- tetragonal NiCuAl₂ [P4/mmm]: PBE volume 12.7 Å³ per atom
- tetragonal Pb₂ZrTaO₆ [P4/mmm]: WC volume 13.8 Å³ per atom
- Nb3Co3Ge2Si [P-62m]: PBEsol volume 13.6 Å³ per atom
- L10 FePd, P = 2.5 GPa: r2SCAN volume 13.5 Å³ per atom
- SiGe5 [I-4m2], at 4.5 GPa: r2SCAN volume 21.3 Å³ per atom
- Co3NiTe4 [P2/m]: PBE volume 17.8 Å³ per atom
- trigonal ordered W₀.₅Mo₀.₅N [P-3m1], [1-100] axis strained uniaxially by -1.5%: PBEsol volume 9.8 Å³ per atom
- tetragonal CoNi₆Cu [P4/mmm], [001] axis strained uniaxially by -1.6%: PBEsol volume 10.4 Å³ per atom
- Ta [Im-3m]: r2SCAN volume 18.0 Å³ per atom [observed: volume = 18.01 Å³/atom (diffraction)]
- orthorhombic RuIr₂ [Amm2]: LDA volume 13.7 Å³ per atom
- beta-TaNO: AM05 volume 10.6 Å³ per atom [observed: volume = 10.66 Å³/atom (diffraction)]
- orthorhombic TaAsO₅ [Pnma]: PBE volume 16.3 Å³ per atom
- tetragonal Pb₂ZrTiO₆ [I4/m], (001) in-plane biaxial strain of +1.5%: LDA volume 12.9 Å³ per atom
- Co3Ni2Si10 [C2/m], -2% uniaxial strain along [001]: PBE volume 12.9 Å³ per atom
- alpha-Ti [P6₃/mmc]: PBE volume 17.4 Å³ per atom [observed: volume = 17.66 Å³/atom (diffraction)]
- orthorhombic Mn₃FeC₃ [Cmcm]: PBE volume 8.4 Å³ per atom